{"compound": "CLaNbSi2V", "space_group": "P4/mmm", "system": "superlattice with 2/2 periodicity", "method": "r2SCAN", "mass density [g/cc]": 5.829, "mean nearest-neighbour (NN) spacing [Å]": 2.330, "lattice parameter a [Å]": 4.203, "c-axis length [Å]": 22.64, "mean V–neighbor distance (2 nearest neighbors) [Å]": 2.102, "mean Nb–neighbor distance (2 nearest neighbors) [Å]": 2.107}
{"compound": "C4HfNbSi2", "space_group": "Pm", "system": "superlattice with 2/2 periodicity", "method": "HSE06", "density of electronic states g(E) within roughly 0.4 eV on either side of the Fermi level [states/eV per atom]": 0.195}
{"compound": "FeMnSiV", "space_group": "Pmm2", "system": "superlattice with 2/2 periodicity", "method": "PBEsol", "remark": "doubtful", "mass density [g/cc]": 6.910, "mean nearest-neighbour (NN) spacing [Å]": 2.436, "lattice parameter a [Å]": 3.991, "lattice parameter b [Å]": 4.024, "c-axis length [Å]": 5.680, "mean Mn–neighbor distance (8 nearest neighbors) [Å]": 2.460}
{"compound": "NbS4W", "space_group": "P-6m2", "method": "rev-vdW-DF2", "atomic volume [Å³/atom]": 18.6}
{"compound": "Rb2InGaAs2H2", "space_group": "P3m1", "system": "1 + 1 superlattice", "method": "optB88-vdW", "remark": "doubtful: the gap is so narrow that the bands may be inverted", "CBM effective mass [m0]": 0.06}
{"compound": "Fe2Ge3Mn4Pb3", "space_group": "Pmmm", "system": "superlattice with 1/1 periodicity", "method": "MGGAC", "density of electronic states g(E) within roughly 0.4 eV on either side of the Fermi level [states/eV per atom]": 0.552, "spin polarization near the Fermi level [%]": -3.01, "maximum atom-resolved spin moment [Bohr magnetons]": 3.122}
{"compound": "HInSnSr", "space_group": "P3m1", "method": "r2SCAN", "formation energy per atom [eV atom⁻¹]": -0.49}
{"compound": "chalcopyrite copper aluminium diselenide", "space_group": "I-42d", "method": "HSE06", "mass density [g/cc]": 4.717, "mean nearest-neighbour (NN) spacing [Å]": 2.411, "lattice parameter a [Å]": 5.631, "c-axis length [Å]": 11.04, "mean Al–neighbor distance (4 nearest neighbors) [Å]": 2.399, "lab value": "density = 4.7 g/cm³ (chalcopyrite), a = 5.606, c = 10.9 Å (powder)"}
{"compound": "BiCu2Sn", "space_group": "P-6m2", "method": "PBEsol", "density of electronic states g(E) within roughly 0.4 eV on either side of the Fermi level [states/eV per atom]": 0.378}
{"compound": "CoMnNiPd", "space_group": "R-3m", "system": "superlattice with 2/2 periodicity", "method": "PBEsol+DMFT", "maximum long-time d-shell magnetic moment in the paramagnetic phase [Bohr magnetons]": 3.052, "maximum equal-time d-shell moment [Bohr magnetons]": 3.349}
{"compound": "Ag2Al3CuMoW", "space_group": "P4mm", "system": "superlattice with 1/1 periodicity", "method": "EAM (force field)", "elastic stiffness coefficient c44 [GPa]": 47.97, "maximum zone-centre phonon frequency ω_max of the modelled cell [1/cm]": 278.2, "Hill-averaged Poisson ratio": 0.345, "longitudinal sound velocity v_l (polycrystalline) [km/s]": 4.150, "polycrystalline shear wave velocity [km/s]": 2.020, "θ_D from the mean sound velocity [K]": 266.1}
{"compound": "IrPt5W2", "space_group": "Amm2", "method": "TASK", "density of electronic states g(E) within roughly 0.4 eV on either side of the Fermi level [states/eV per atom]": 0.570}
{"compound": "LaPt4", "space_group": "I4/mmm", "method": "SevenNet-l3i5 (machine-learned potential)", "atomic volume [Å³/atom]": 19.8}
{"compound": "AlB2-type vanadium diboride", "method": "PBEsol", "density of electronic states g(E) within roughly 0.4 eV on either side of the Fermi level [states/eV per atom]": 0.388}
{"compound": "BeCu2S4Si", "space_group": "Amm2", "method": "HSE03", "calculated E_gap [eV]": 1.02}
{"compound": "ordered Zr0.5Ti0.5MnCo", "space_group": "P-4m2", "system": "superlattice with 2/2 periodicity", "method": "PET-OMat-S (machine-learned potential)", "formation energy per atom [eV atom⁻¹]": -0.28}
{"compound": "AsBiCs3K2Rb", "space_group": "P3m1", "system": "superlattice with 2/2 periodicity", "method": "PET-OMAD-S (machine-learned potential)", "formation energy per atom [eV atom⁻¹]": -0.34}
{"compound": "TaIr3", "space_group": "P63/mmc", "method": "PET-OMat-S (machine-learned potential)", "atomic volume [Å³/atom]": 15.1, "lab value": "TaIr3 (Pm-3m): volume = 14.67 Å³/atom (diffraction)"}
{"compound": "ordered MnFe2Si0.5Ge0.5", "space_group": "P4/mmm", "system": "superlattice with 1/1 periodicity", "method": "PBEsol", "formation energy per atom [eV atom⁻¹]": -0.22}
{"compound": "A15 Mo3Pt", "method": "LDA", "calculated E_gap [eV]": 0.00, "lab value": "band gap = 0 eV (A15, a metal, no gap)"}
{"compound": "AuCaCoGeSi", "space_group": "P-4m2", "system": "superlattice with 2/2 periodicity", "method": "PBEsol", "magnetic moment [μB/atom]": 0.23}
{"compound": "GeLiLuPd", "space_group": "F-43m", "method": "PBEsol", "directionally averaged hole effective mass (harmonic mean) [m0]": 0.225, "VRH shear modulus G [GPa]": 45.33, "VRH-averaged elastic modulus E [GPa]": 118.5, "elastic stiffness coefficient c11 [GPa]": 135.9, "elastic stiffness coefficient c12 [GPa]": 86.00, "elastic stiffness coefficient c44 [GPa]": 67.55}
{"compound": "Cu4Rh", "space_group": "I4/m", "method": "PBEsol", "atomic volume [Å³/atom]": 11.8}
{"compound": "AlBi2GaSn", "space_group": "P4/nmm", "system": "superlattice with 1/1 periodicity", "method": "PBEsol", "mass density [g/cc]": 8.209, "mean nearest-neighbour (NN) spacing [Å]": 2.992, "lattice parameter a [Å]": 3.884, "c-axis length [Å]": 16.99, "mean Ga–neighbor distance (4 nearest neighbors) [Å]": 2.746, "mean Al–neighbor distance (4 nearest neighbors) [Å]": 2.746}
{"compound": "CuFe3Ir4", "space_group": "P4/mmm", "method": "r2SCAN", "remark": "not the ground state", "density of electronic states g(E) within roughly 0.4 eV on either side of the Fermi level [states/eV per atom]": 1.030, "spin polarization near the Fermi level [%]": 10.40, "maximum atom-resolved spin moment [Bohr magnetons]": 3.111}
{"compound": "rock-salt KBr", "space_group": "Fm-3m", "method": "HSE06@PBE", "calculated E_gap [eV]": 5.59, "lab value": "band gap = 7.5 eV (NaCl structure, approximate value)"}
{"compound": "PdPtV6", "space_group": "P-4m2", "system": "superlattice with 2/2 periodicity", "method": "GAM", "density of electronic states g(E) within roughly 0.4 eV on either side of the Fermi level [states/eV per atom]": 1.364}
{"compound": "FeMgPd2", "space_group": "Pmmm", "method": "MS-PBEl", "remark": "not the ground state", "density of electronic states g(E) within roughly 0.4 eV on either side of the Fermi level [states/eV per atom]": 0.556, "spin polarization near the Fermi level [%]": -58.03, "maximum atom-resolved spin moment [Bohr magnetons]": 3.206}
{"compound": "CuMg2Sr", "space_group": "Cmcm", "method": "r2SCAN", "formation energy per atom [eV atom⁻¹]": -0.09}
{"compound": "ordered SnS0.25Se0.75", "space_group": "Pm", "method": "B3PW91", "calculated E_gap [eV]": 1.53, "lab value": "SnS0.25Se0.75 (alloy, Pnma): band gap = 0.99 eV (77 K)"}
{"compound": "CMn2", "space_group": "I4/mcm", "method": "r2SCAN", "spin polarization near the Fermi level [%]": 35.03, "maximum atom-resolved spin moment [Bohr magnetons]": 1.746}
{"compound": "Ag5Sn", "space_group": "Cmmm", "method": "LDA", "calculated E_gap [eV]": 0.00}